How well do first-principles methods describe anglesite (PbSO4) (Pnma)?

### Formation energy
| source | value | notes |
|---|---|---|
| rev-vdW-DF2 | -1.528 eV/atom | calculated |
| r²SCANh | -1.594 eV/atom | calculated |
| r²SCAN | -1.587 eV/atom | calculated |
| HSE | -1.481 eV/atom | calculated |
| revPBE | -1.28 eV/atom | calculated |
| HSE06, corrected for spin-orbit coupling | -1.417 eV/atom | calculated |
| GGA-PBEsol | -1.522 eV/atom | calculated |
| r²SCAN, corrected for spin-orbit coupling | -1.522 eV/atom | calculated |
| r²SCAN+rVV10, corrected for spin-orbit coupling | -1.577 eV/atom | calculated |
| MS2 | -1.44 eV/atom | calculated |
| PBE0 | -1.493 eV/atom | calculated |
| LDA | -1.756 eV/atom | calculated |
| B3LYP | -1.477 eV/atom | calculated |
| GGA-PBE | -1.423 eV/atom | calculated |
| expt. | -219.5 kcal/mol, or -1.5864 eV/atom | formation enthalpy, single crystal, 298 K |
| expt. | -919.94 kJ/mol, or -1.5891 eV/atom | formation enthalpy, anglesite, 298 K |

### Highest zone-center phonon (calculated without LO-TO splitting)
| source | value | notes |
|---|---|---|
| HSE | 1241 cm⁻¹ | calculated |
| expt. | 1157 cm⁻¹ | Raman |